Calculated properties

epsilon-CoSi (-1.5% uniaxial strain along [111]) was studied in vdW-DF2, where its elastic strain energy equals 2.071 meV atom⁻¹ and its uniaxial normal stress (compression negative) equals -3.867 GPa.

SrMgAg5 [#119] (+1.5% uniaxial strain along [001], other dimensions held) was studied in HSE06, where its density of states within about 0.2 eV of the Fermi energy equals 0.372 states/eV per atom, its elastic strain energy equals 1.413 meV atom⁻¹ and its uniaxial normal stress (compression negative) equals 1.345 GPa.

Within LDA+U, CdI2-type NiO2 (remark: doubtful: it relaxed to a cell whose proportions differ from the given one's by over 8%) is found to have a lowest ω_opt(Γ) (< 0 if imaginary) of 548.5 1/cm.

Sb4S2TeSe3 [#6] was studied in LDA (remark: doubtful: it includes the strain energy of another functional's geometry), where its enthalpy of mixing ΔH_mix from the R-3m end members Sb2STe2 and Sb2SSe2 equals 9.878 meV atom⁻¹.

LaCu3 [#166] (on the lattice of SrCu3) was studied in r2SCAN, where its nearest-neighbor distance averaged over all atoms equals 2.612 Å and its avg. NN distance at the La site (14 neighbors) equals 3.352 Å.

FePdPt2 [#123] was studied in PBEsol, where its mean atomic volume equals 14.2 Å3/atom.

Within r2SCAN, AuPbAs [P3m1] (on the lattice of AuSnAs) is found to have a density of states within about 0.2 eV of the Fermi energy of 0.446 states/eV per atom and a Fermi-surface average of vF of 10.06 10⁵ m/s.

BaSe3 [P-421m] (+1.2% uniaxial strain along [100]) was studied in sX-LDA, where its calculated VBM–CBM gap equals 1.47 eV. As measured, unstrained BaSe3 (P-421m) has a band gap of 1.6 eV (powder, optical absorption edge).

Within LDA, Hf2TiS5Se [#8] is found to have a harmonic mean of the directional hole effective masses of 0.267 m₀.

Within HSEsol, NiGeO3 [#148] (remark: without LO-TO splitting) is found to have a maximum zone-center phonon frequency (no LO-TO splitting) of 733 1/cm.

Within DD-r2SCANH, wurtzite GaN [P63mc] (+4.5% shear strain between [0001] and [1-100]) is found to have a calculated VBM–CBM gap of 3.41 eV. In experiments on unstrained GaN (hexagonal, P63mc), the band gap is 3.4 eV.

Ni2WCu [#123] was studied in r2SCAN, where its density of states within about 0.2 eV of the Fermi energy equals 0.535 states/eV per atom, its Fermi-surface average of vF equals 4.333 10⁵ m/s, its isotropic shear modulus μ (Hill approximation) equals 90.45 GPa, its Young's modulus (Voigt–Reuss–Hill average) equals 239.3 GPa, its elastic modulus C11 equals 377.1 GPa and its elastic modulus C12 equals 141.5 GPa.